Simulation summary

formula & space group & method & volume [Å³ per atom] & measured \\
\hline
Ca2Ti2MnO8 & C2/m & PET-OMat-S+D3(BJ) (machine-learned potential) & 12.1 & - \\
wurtzite InP & P63mc & PET-OMAD-S (machine-learned potential) & 25.4 & InP (F-43m): volume = 25.27 Å³/atom (diffraction) \\
rhombohedral GaLuO3 & R3c & PBE & 11.8 & - \\
cotunnite-type CaF2 & - & PBE & 13.1 & CaF2 (Fm-3m): volume = 13.59 Å³/atom (298 K, diffraction) \\
CdZn3O4 & Amm2 & LDA & 12.9 & - \\
MgZnGeO4 & Imma & MACE-MPA-0 (machine-learned potential) & 11.0 & - \\
rhombohedral GaAs & R-3m & PET-OMAD-S (machine-learned potential) & 23.0 & GaAs (F-43m): volume = 22.59 Å³/atom (diffraction) \\
monoclinic Na2AlGaSi4O12 & C2 & PBE & 10.7 & - \\
NiAs-type NiTe & P63/mmc & CHGNet 0.3.0 (machine-learned potential) & 18.4 & volume = 18.45 Å³/atom (diffraction) \\
triclinic Sn2SiGeO8 & P1 & MACE-MPA-0 (machine-learned potential) & 18.6 & - \\
tetragonal Sc2PBr3 & P4/mmm & PBE & 25.6 & - \\
monoclinic HfTaSe4 & C2/m & PBE+D3(BJ) & 22.4 & - \\